Computed values

With HSEsol, we obtain for MgCu2-type ZrFe₂ an isotropic shear modulus of 77.2 GPa, a polycrystalline elastic modulus E of 194 GPa, an isotropic Poisson's ratio of 0.257, a C11 of 235 GPa, a C12 of 82.6 GPa and a C13 of 82.6 GPa. Experimentally, it has a shear modulus of 75.6 GPa (longitudinal and transverse sound velocities), a Young's modulus of 186 GPa (polycrystal, sound velocities) and a Poisson's ratio of 0.26 (polycrystal, derived from the sound-velocity E and G of Okada et al.).
Calculations on CsTbCdSe₃ [Cmcm] (geometry: r2SCAN-rVV10) with r2SCAN0 (remark: 4f levels left out) yield a theoretical E_g^dir of 4.08 eV. Experimentally, CsTbCdSe3 (Cmcm) has a band gap of 2.67 eV (single crystal, (010) face).
Calculations on CaSiN₂ [Pbca] with SCAN yield a cell parameter a of 5.110 Å, a unit cell dimension b of 10.175 Å and a c-axis lattice parameter of 14.764 Å. In the lab, it shows a = 5.123, b = 10.207, c = 14.823 Å (150 K, X-ray diffraction, on the paper's own axes).
Calculations on gillespite I (BaFeSi₄O₁₀) with revPBE yield a cell parameter a of 7.630 Å and a c-axis lattice parameter of 16.693 Å. When BaFeSi4O10 (P4/ncc) is measured, a = 7.516, c = 16.077 Å (diffraction).
Calculations on orthorhombic Al₂W₃O₁₂ with rev-vdW-DF2 yield an average volume per atom of 15.6 Å³/atom.
Calculations on GaF₃ [R3̄c] (at the r²SCAN equilibrium geometry) with evGW0 yield a theoretical E_g^dir of 10.81 eV. As measured, it has a band gap of 9.8 eV.
With DD-r2SCANH with spin-orbit coupling, we obtain for ZnB12O14(OH)10 [P21/c] (on the r2SCAN+rVV10 structure) a theoretical energy gap of 10.58 eV.
Calculations on skutterudite RhAs₃ with vdW-DF3-opt2 yield a C33 of 230 GPa, a C44 of 70.9 GPa and a C66 of 70.9 GPa.
With PBE+D3, we obtain for ZnTe [F-43m] an average volume per atom of 28.2 Å³/atom. As measured, it has a volume of 28.22 Å³/atom (diffraction).
Calculations on HgCl [I4/mmm] with rVV10 yield a theoretical E_g^dir of 2.66 eV.
With B3LYP, we obtain for K₂Au₂SnS₄ [P1̄] a theoretical energy gap of 3.32 eV. In experiments on K2Au2SnS4 (P-1), the band gap is 2.78 eV.
Calculations on Li2WO4 [R-3] with HSEsol yield a theoretical energy gap of 6.88 eV. Measurements on it find an optical gap of 3.5 eV (indirect allowed Tauc fit, UV-Vis Kubelka-Munk Tauc plot).